DFT results

We ran GGA-PBEsol on trigonal TaOsAgO6 in P312 and found that its net magnetization is 0.20 μB per atom.

When KBaHgSb in P-43m is calculated with DD-r2SCANH, the calculated smallest valence-to-conduction band gap at the same k-point is 1.508 eV.

When LaCoIrAsP in C222 is calculated with PET-OMat-S (machine-learned potential) (remark: without LO-TO splitting), the ω_max(Γ) is 381 cm^-1.

We ran vdW-DF-cx on trigonal Ga2TeSe in P3m1 (P3m1 order with 33% unlike pairs) and found that its calculated band gap Eg is 0.27 eV. Measurements on GaTe0.5Se0.5 (alloy, monoclinic, C2/m) find a band gap of 1.8 eV (nanostructure, photoluminescence).

We ran mBEEF on CoFe in R-3m and found that its electronic DOS in a window of about ±0.2 eV centered on the Fermi energy is 0.707 states/eV per atom, its average Fermi velocity is 3.776 10⁵ m/s, its spin polarization around the Fermi energy is -62.54 % and its largest atomic spin magnetic moment is 2.715 μB. In the lab, CoFe (Pm-3m) shows an ordered moment of 2.9 μB (for Fe, ordered alloy, neutron diffraction and magnetometer).

When monoclinic Hg3HfSe2Br6 in P2_1/c (+1.12% shear strain between [100] and [010]) is calculated with HSE, the calculated band gap Eg is 3.08 eV.

When hexagonal LuZn2 in P6/mmm is calculated with DFT-LDA, the electronic DOS in a window of about ±0.2 eV centered on the Fermi energy is 0.623 states/eV per atom and the average Fermi velocity is 5.611 10⁵ m/s.

We ran GGA-PBEsol on tetragonal Mn3FeAl4 in P4/mmm (-3% uniaxial strain along [001]) and found that its a is 2.866 angstrom, its unit-cell edge length c is 11.82 angstrom, its crystal density is 5.619 g/cm^3, its avg. NN distance rNN is 2.491 angstrom, its minimum first-shell distance around Fe is 2.434 angstrom and its longest Fe bond length in the first coordination shell is 2.434 angstrom.

When tetragonal Ni8Ag in I4/mmm is calculated with EAM (force field) (remark: without LO-TO splitting), the ω_max(Γ) is 272 cm^-1.

We ran GGA-PBEsol on monoclinic Y6AsP4Bi in C2/m and found that its heat of formation is -1.50 eV per atom.

We ran MACE-MPA-0 (machine-learned potential) on cubic LaCr7O12 in Im-3 and found that its V/N is 10.6 Å³ per atom.

We ran r2SCANh on cubic NaAu3HfTe4 in P-43m (+2.4% biaxial strain in the (001) plane) and found that its calculated smallest valence-to-conduction band gap at the same k-point is 1.553 eV.

We ran GGA-PBEsol on NaCl-type CrC (-3% biaxial strain in the (001) plane, other dimensions held) and found that its net magnetization is 0.00 μB per atom.

We ran r²SCAN on tetragonal Sn2Cd2SeTe3 in I4/mmm and found that its heat of formation is -0.36 eV per atom.

We ran vdW-DF-cx on cubic Co3Sb in Pm-3m (remark: without LO-TO splitting) and found that its ω_max(Γ) is 282 cm^-1.

When Al6NP4As in P3m1 is calculated with GFN1-xTB (tight binding), the V/N is 20.0 Å³ per atom.

We ran HSE on tetragonal Fr2NaLiSe2 in P-4m2 and found that its electron effective mass m* is 0.22 m₀.

We ran r²SCAN on orthorhombic RuIrNi2Al4 in Pmm2 (+0.75% biaxial strain in the (001) plane) and found that its V/N is 12.7 Å³ per atom.

We ran DFT-LDA on Cu2CdSnSe4 in Ama2 and found that its electronic DOS in a window of about ±0.4 eV centered on the Fermi energy is 0.360 states/eV per atom.

We ran WC on trigonal RuGe4 in P3_121 (remark: doubtful: it includes the strain energy of another functional's geometry) and found that its heat of formation is -0.13 eV per atom.

We ran PET-OMat-S (machine-learned potential) on trigonal Pd2AuCuSn4 in P-3m1 and found that its shear modulus (VRH average) is 18.99 GPa, its modulus of elasticity (Hill average) is 53.10 GPa, its second-order elastic constant C11 is 98.40 GPa, its second-order elastic constant C12 is 81.78 GPa, its second-order elastic constant C13 is 73.29 GPa and its second-order elastic constant C33 is 130.6 GPa.

When triclinic CsHg in P-1 is calculated with optB88-vdW, the electronic DOS in a window of about ±0.2 eV centered on the Fermi energy is 0.745 states/eV per atom.

We ran GGA-PBEsol on Mo3Fe in Pm-3n and found that its V/N is 14.3 Å³ per atom.

When orthorhombic Mo5Pd in Cmmm is calculated with r²SCAN, the heat of formation is 0.15 eV per atom.

When rhombohedral CsKInBi in R3m (at 0.5 GPa) is calculated with HSE, the electron effective mass m* is 0.41 m₀.

We ran r²SCAN on monoclinic Cd6S3SeTe2 in Cm and found that its calculated band gap Eg is 0.73 eV.

We ran HSE06+D3 on monoclinic C16H10HgN4S4 in C2 (at 2 GPa) and found that its V/N is 11.2 Å³ per atom. Experimentally, C16H10HgN4S4 (C2) at ambient pressure has a volume of 12.51 Å³/atom (105 K, diffraction).

We ran r2SCANh on trigonal MgCd3SSe3 in P3m1 (-4.5% biaxial strain in the (0001) plane, other dimensions held) and found that its calculated smallest valence-to-conduction band gap at the same k-point is 2.175 eV.

When cubic Cu3NiTe4 in P-43m (on the lattice of Cu3ZnTe4) is calculated with r²SCAN, the avg. NN distance rNN is 2.530 angstrom and the Ni-site bond length averaged over the 10 nearest neighbours is 2.760 angstrom.

When orthorhombic Ba3Cu in Cmmm is calculated with GGA-PBEsol, the heat of formation is 0.10 eV per atom.

When anatase (TiO2) (+2.25% shear strain between [001] and [110]) is calculated with DD-RSH-CAM, the calculated band gap Eg is 4.60 eV. As measured, unstrained TiO2 (anatase, I41/amd) has a band gap of 3.2 eV (bulk).

When orthorhombic HfNbZr2Ti4As4 in Amm2 is calculated with r²SCAN, the a is 5.308 angstrom, the b is 5.309 angstrom, the unit-cell edge length c is 14.66 angstrom, the crystal density is 7.599 g/cm^3 and the avg. NN distance rNN is 2.692 angstrom.